{"formula": "spinel-like lithium cobalt oxide", "xc": "r2SCAN+U", "volume [Å³ per atom]": 7.9, "expt.": "LiCoO2 (R-3m): volume 8.06 Å³/atom (diffraction)"}
{"formula": "Fe8 Ni1 Pd3", "sg": "P4/mmm, No. 123", "xc": "r2SCAN", "volume [Å³ per atom]": 12.8}
{"formula": "silicon phosphide (SiP)", "sg": "P6_3/mmc, No. 194", "xc": "r2SCAN+rVV10", "volume [Å³ per atom]": 20.6, "expt.": "SiP (Cmc21): volume 20.64 Å³/atom (293 K, diffraction)"}
{"formula": "Dy4 Ge1 Mg2 O12 Zr1", "sg": "P-1, No. 2", "xc": "r2SCAN", "volume [Å³ per atom]": 11.6}
{"formula": "La1 O4 Sr2 Tl1", "sg": "P4/mmm, No. 123", "xc": "r2SCAN", "volume [Å³ per atom]": 17.6}
{"formula": "Co1 K1 Mn2 O6", "sg": "P-1, No. 2", "xc": "r2SCAN+U", "volume [Å³ per atom]": 11.3}
{"formula": "Ag1 F4 Li1", "sg": "C2/c, No. 15", "xc": "r2SCAN", "volume [Å³ per atom]": 12.0}
{"formula": "F3 Sn1", "sg": "R-3c, No. 167", "xc": "r2SCAN+rVV10", "volume [Å³ per atom]": 18.9}
{"formula": "huanzalaite (magnesium tungstate)", "xc": "r2SCAN", "volume [Å³ per atom]": 10.9, "expt.": "volume 11.00 Å³/atom (diffraction)"}
{"formula": "Mg3TaN3F", "sg": "Pm-3m", "xc": "PBEsol", "volume [Å³ per atom]": 10.1}
{"formula": "Mo8 N1 O15", "sg": "P-1, No. 2", "xc": "r2SCAN", "volume [Å³ per atom]": 11.0}
{"formula": "Cd4 O5 Tl1", "sg": "R-3m, No. 166", "xc": "r2SCAN", "volume [Å³ per atom]": 13.6}